DFT results

We ran rev-vdW-DF2 on tetragonal CdGe2ZnO4 (P4mm, #99) (at a pressure of 3 GPa) and found that its cell parameter a is 3.889 angstrom, its c-axis lattice parameter is 14.19 angstrom, its density ρ is 5.987 g/cm³, its average nearest-neighbor distance is 2.107 angstrom and its mean bond length between the Ge site and its 4 nearest neighbours is 2.158 angstrom.
When tetragonal TiMoC (I-4m2, #119) (+1% equibiaxial strain in (001), other strain components zero) is calculated with DFT-PBE, the electronic DOS in a window of about ±0.2 eV centered on the Fermi energy is 0.581 states/eV per atom, the energy difference ΔE with respect to the unstrained lattice is 3.995 meV/atom and the average in-plane stress (tensile positive) is 5.067 GPa.
We ran DFT-PBEsol on tetragonal LiMg14MnO16 (P4/mmm, #123) and found that its density ρ is 3.678 g/cm³, its average nearest-neighbor distance is 2.047 angstrom, its cell parameter a is 8.399 angstrom, its c-axis lattice parameter is 4.212 angstrom and its mean bond length between the Mn site and its 6 nearest neighbours is 2.036 angstrom.
We ran WC on TaPO5 (C2/c) and found that its V/N is 12.7 Å³ per atom. As measured, TaPO5 (P21/c) has a volume of 14.08 Å³/atom (diffraction).
We ran EAM (force field) on NiCu3 (Cmmm) (+1.2% biaxial strain in the (100) plane) and found that its V/N is 11.9 Å³ per atom.
When trigonal LuAgZnP2 (P3m1, #156) is calculated with DFT (LDA), the E_form is -0.66 eV/atom.
We ran optB88-vdW on MgZn3O4 (P3m1) (-1.2% biaxial strain in the (11-20) plane) and found that its energy difference ΔE with respect to the unstrained lattice is 1.889 meV/atom and its average in-plane stress (tensile positive) is -1.921 GPa.
We ran DFT-PBE on CoAl (P213) and found that its lowest zone-centre optic mode frequency (negative when imaginary) is 137.7 cm-1.